DFT results

We ran r2SCAN on BaSrB2S5 [P1] and found that its average volume per atom is 26.9 Å^3/atom. We ran WC on ZrNbF₆ [Fm-3m] and found that its average volume per atom is 17.7 Å^3/atom. When Al₄BP₅ [R3m] is calculated with HSE06, the average volume per atom is 18.8 Å^3/atom. When CaSn₂ [P2₁/m] is calculated with SevenNet-l3i5 (machine-learned potential), the average volume per atom is 28.5 Å^3/atom. When Sc₃C₂ [P-3m1] (10 GPa) is calculated with HSE06, the average volume per atom is 13.7 Å^3/atom. When Ti2ZrC [P63/mmc] is calculated with r2SCAN+SOC, the average volume per atom is 15.6 Å^3/atom. When ordered Hf₀.₅Ti₁.₅CN [P4/mmm] is calculated with SevenNet-0 (machine-learned potential), the average volume per atom is 10.6 Å^3/atom. We ran LDA on Na₂MgPbSe₄ [I-4] (1 GPa) (remark: doubtful: it relaxed to a cell whose proportions differ from the given one's by over 8%) and found that its average volume per atom is 26.5 Å^3/atom. When V₂Pb [I4/mmm] is calculated with PBEsol, the average volume per atom is 16.2 Å^3/atom. We ran PBEsol on Bi₄O₇ [P-1] (-3% biaxial strain parallel to (100)) and found that its average volume per atom is 14.8 Å^3/atom. In the lab, unstrained Bi4O7 (P-1) shows a volume of 15.47 Å³/atom (diffraction). We ran PBEsol on Ti₃Pd₅ [P4/mmm] (+0.8% biaxial strain parallel to (110)) and found that its average volume per atom is 15.2 Å^3/atom. We ran EAM (force field) on Ni5Cu [P4/mmm] and found that its average volume per atom is 11.0 Å^3/atom. When VCo₂Zn [I4/mmm] is calculated with PBEsol, the average volume per atom is 11.2 Å^3/atom. We ran r2SCAN+rVV10 on BaCoNiP₂ [I-4m2] and found that its average volume per atom is 17.8 Å^3/atom. When Y₂HfInN [P4/mmm] is calculated with rev-vdW-DF2, the average volume per atom is 20.4 Å^3/atom. When Ba5Mg [P-62m] is calculated with mBEEF, the average volume per atom is 56.4 Å^3/atom.